Computed values

Ba2SnWO6 (Fm-3m)
functional: r2SCAN
atomic volume: 15.9 Å³/atom

Sr3Co2O5Cl2 (I4/mmm, no. 139)
functional: r2SCAN
ΔH_f: -2.28 eV atom⁻¹

GdPtGa (P-62m, no. 189)
functional: r2SCAN
ΔH_f: -1.12 eV atom⁻¹

K2PdF4 (P4/mmm)
functional: r2SCAN
computed band-gap energy: 1.77 eV

BaLuHgF7 (I4mm, no. 107)
functional: HSE06
computed band-gap energy: 4.65 eV

MoReRuB (Amm2, no. 38)
functional: r2SCAN
modulus of elasticity in shear: 90 GPa
E-modulus: 248 GPa

Na2Tl2SI2 (I4/mmm, no. 139)
functional: r2SCAN+rVV10
magnetization M: 0.00 μB per atom

Ag2PdCl6 (P-31m, no. 162), gap: own, wavelength: 1100, thickness: 500
functional: r2SCAN with independent particles and r2SCAN's gap
independent-particle electronic dielectric constant: 16.80

Cs2NiO2 (I4/mmm, no. 139)
functional: the learned potential PET-OMATPES
energy of the lowest-lying other structure found minus that of the crystal (machine-learning interatomic potential at its own optimised geometries): 35 meV/atom

KCuSe (P63/mmc)
functional: r2SCAN
density: 4.18 g/cm^3
ΔE vs. competing phases: 13 meV/atom
E_coh per atom: 3.23 eV atom⁻¹

AgYO2 (R-3m)
functional: PBE
atomic volume: 16.8 Å³/atom

C11b Zr2Cu
functional: PBE
atomic volume: 19.5 Å³/atom
measured: volume 19.33 Å³/atom (diffraction)

NaMnBi (P4/nmm, no. 129)
functional: r2SCAN
ΔH_f: -0.36 eV atom⁻¹

hcp Re
functional: PBE
density: 20.68 g/cm^3
E_coh per atom: 7.84 eV atom⁻¹
Fermi-level density of states: 0.78 per eV per atom
measured: density 21 g/cm³ (hcp, 293 K), cohesive energy 189 kcal/mol, or 8.2 eV per atom (298 K)

Rb3Lu(PO4)2 (P-3m1, no. 164)
functional: r2SCAN
atomic volume: 16.0 Å³/atom

Cs2Co2PtSe4 (Fmmm)
functional: r2SCAN+rVV10
site magnetic moment (max.): 1.22 Bohr magnetons
magnetization: 0.00 T
lowest energy among non-FM spin configurations, referenced to FM: -35 meV per magnetic atom

Co3Zn2 (P41212)
functional: r2SCAN
computed band-gap energy: 0.00 eV

1T-LiVS2
functional: r2SCAN
density: 3.21 g/cm^3
ΔE vs. competing phases: -29 meV/atom
E_coh per atom: 4.41 eV atom⁻¹
Fermi-level density of states: 0.11 per eV per atom

MnAg7O2 (C2/m)
functional: r2SCAN
density: 9.18 g/cm^3
ΔE vs. competing phases: 30 meV/atom
E_coh per atom: 3.47 eV atom⁻¹
Fermi-level density of states: 0.31 per eV per atom

Hf2CrRe3 (P6_3/mmc, no. 194)
functional: PBE
density: 15.99 g/cm^3
ΔE vs. competing phases: -32 meV/atom
E_coh per atom: 7.09 eV atom⁻¹
Fermi-level density of states: 0.99 per eV per atom

Mg3BN3 (P6_3/m, no. 176)
functional: r2SCAN
ΔH_f: -1.01 eV atom⁻¹

Ni4PdO5 (R-3m)
functional: r2SCAN+U
density: 7.28 g/cm^3
ΔE vs. competing phases: 108 meV/atom

LaCo5H4 (Cmmm, no. 65)
functional: r2SCAN
magnetization M: 0.79 μB per atom

Pb2TiTcO6 (Amm2, no. 38)
functional: r2SCAN+U
site magnetic moment (max.): 1.49 Bohr magnetons
magnetization: 0.00 T
lowest energy among non-FM spin configurations, referenced to FM: -306 meV per magnetic atom

CsCr2F6 (Imma)
functional: a test of r2SCAN+rVV10's magnetic order (no splitting calculated)
HSE06 mean altermagnetic band splitting: 0.000 eV

NaMnGe2O6 (C2/c)
functional: r2SCAN+U+rVV10
ΔH_f: -1.99 eV atom⁻¹

LuPt (P6_3/mmc, no. 194)
functional: PBE
ΔH_f: -1.21 eV atom⁻¹
measured: LuPt (Pnma): formation enthalpy -236.8 kJ/mol (298 K, high temperature calorimetry)

ZnInAlTe4 (I-4)
functional: HSE06
atomic volume: 32.6 Å³/atom

Rb2CoCrS4 (C2)
functional: r2SCAN
density: 3.19 g/cm^3
ΔE vs. competing phases: 2 meV/atom
E_coh per atom: 3.72 eV atom⁻¹

Sc3Fe8Al (P3m1, no. 156)
functional: r2SCAN
computed band-gap energy: 0.00 eV

Gd4BiO4Br (P4_2/mmc, no. 131)
functional: r2SCAN
computed direct band gap: 0.06 eV

CaMg4GeAs2 (P-3m1, no. 164)
functional: r2SCAN
density: 3.19 g/cm^3
ΔE vs. competing phases: 132 meV/atom
E_coh per atom: 3.03 eV atom⁻¹